Calculated properties

PBEsol gives ScIn2GaN4 [C2/m] (biaxial ε_∥ = +3%, (010) plane) (remark: doubtful) a mean electronic relative permittivity of 10.55 and a long-wavelength refractive index (mean over directions) of 3.247.
PET-MAD-S 1.6 (machine-learned potential) predicts that ordered Mg0.75Zn0.25Au [P4/mmm] has an energy of formation of -0.51 eV/atom.
revTPSS gives D022 NbPd3 a density of states within about 0.2 eV of the Fermi level of 0.467 states/eV per atom and a mean Fermi velocity of 4.553 10⁵ m/s.
PBEsol gives Cs2MoOF5 [I4mm] (-2.4% biaxial strain in the (001) plane) a volume of 20.4 Å³/atom.
HSE06 gives ScSnTe [P4/nmm] an energy of formation of -0.88 eV/atom.
PBEsol predicts that MgTiGa2 [P4/mmm] (remark: without LO-TO splitting) has a top optical phonon of 324 cm-1.
HSE06+D3 predicts that Mg2VI6 [P-31m] has a volume of 34.6 Å³/atom.
vdW-DF-C09 gives SrLaAgSSe2 [Cmcm] a mean electron mass of 0.77 m_e.
r2SCAN predicts that Rb4Pd2Se3S [Cm] has a calculated band gap of 1.16 eV.
r2SCAN gives WRuNi2 [I4/mmm] a density of states within about 0.2 eV of the Fermi level of 1.063 states/eV per atom, a mean Fermi velocity of 2.502 10⁵ m/s, a Drude plasma energy (mean over directions) of 4.198 eV, a Drude plasma energy (in the basal plane) of 4.182 eV, a Drude plasma energy (along c) of 4.229 eV and a resistivity times mean free path, ρλ (mean over directions) of 9.412 10⁻¹⁶ Ω m².
r2SCAN+rVV10 gives NaIn3P2Te2 [P-4m2] (biaxial ε_∥ = -2%, (001) plane) a volume of 30.3 Å³/atom.
r2SCAN predicts that Ba4SrO5 [I4/m] (+3.38% shear strain between [110] and [001]) has a mean distance to the nearest neighbour of 2.665 Å, a shortest distance from O to its first shell of neighbours of 2.610 Å and a longest distance from O to its first shell of neighbours of 2.880 Å.
OFR2 gives CuGaSiSe4 [I-4] a mean electron mass of 0.21 m_e.
PBEsol predicts that FrRb2I2Br [Cm] has a lowest optical phonon at the zone centre (negative if imaginary) of 22.29 cm⁻¹, a mean electronic relative permittivity of 2.849 and a long-wavelength refractive index (mean over directions) of 1.688.
MACE-MPA-0 (machine-learned potential) predicts that LiInSe2 [R-3m] has a volume of 21.9 Å³/atom.
Experimentally, CuGaS2 (I-42d) has a band gap of 2.5 eV (chalcopyrite, 298 K, direct). HSEsol predicts that chalcopyrite CuGaS2 [I-42d] has a calculated smallest direct gap of 2.243 eV.
r2SCAN gives RhPt2Sn2 [P-3m1] a density of 12.67 g/cm³, a mean distance to the nearest neighbour of 2.660 Å, a lattice constant a of 4.465 Å, a lattice constant c of 5.545 Å and a mean distance from the Sn site to its 8 nearest neighbours of 2.819 Å.
In the lab, unstrained BaPbO3 (C2/m) shows a volume of 15.47 Å³/atom (diffraction). r2SCAN+rVV10 gives tetragonal BaPbO3 [I4/mcm] (biaxial ε_∥ = -2%, (100) plane) a volume of 15.2 Å³/atom.
rVV10 predicts that FeTaSe3 [P21/m] (remark: not the ground state) has a density of states within about 0.4 eV of the Fermi level of 0.572 states/eV per atom, a spin polarisation near the Fermi level of 11.30 %, a shear modulus (Hill average) of 21.73 GPa, a Young's modulus (Hill average) of 55.49 GPa, a highest zone-centre vibration of the computed cell of 292.8 cm⁻¹ and a largest spin moment on one atom of 1.654 μB.
TASK gives NaIrSe2 [P-3m1] a mean electron mass of 0.40 m_e.
PBEsol gives CrTiSi3C5 [P3m1] (-0.5% biaxial strain in the (0001) plane) a volume of 10.9 Å³/atom.
HSE06 gives Ta6Cd3Ag [Amm2] a calculated band gap of 0.00 eV.
PBEsol gives LaY4Ag [P4/mmm] (remark: without LO-TO splitting) a top optical phonon of 131 cm-1.
HSE06 gives ZnRh3 [I4/mmm] a calculated band gap of 0.00 eV.
SevenNet-0 (machine-learned potential) predicts that Sr2CaAg3 [P4/mmm] has an energy of formation of -0.32 eV/atom.
HSE06 gives Zr6CO5 [P4/mmm] a density of states within about 0.4 eV of the Fermi level of 0.262 states/eV per atom.
PBEsol gives Mg2C3 [C2/m] (+3% biaxial strain in the (100) plane, other dimensions held) (remark: without LO-TO splitting) a top optical phonon of 1676 cm-1.
revPBE0+SOC gives InGa6Sb7 [R3m] a calculated band gap of 0.82 eV.
MACE-MPA-0 (machine-learned potential) predicts that Pt4Ni6LiAu [I4/mmm] (fixed Pt4Pd6LiAu cell) (remark: without LO-TO splitting) has a top optical phonon of 286 cm-1.
MACE-MPA-0 (machine-learned potential) gives BiTaO4 [Cm] an energy of formation of -2.35 eV/atom.
MACE-MPA-0 (machine-learned potential) predicts that In2GaPSb2 [P3m1] has a bulk modulus of 49 GPa.
SevenNet-l3i5 (machine-learned potential) predicts that KRb3BrCl3F4 [Amm2] has a volume of 26.5 Å³/atom.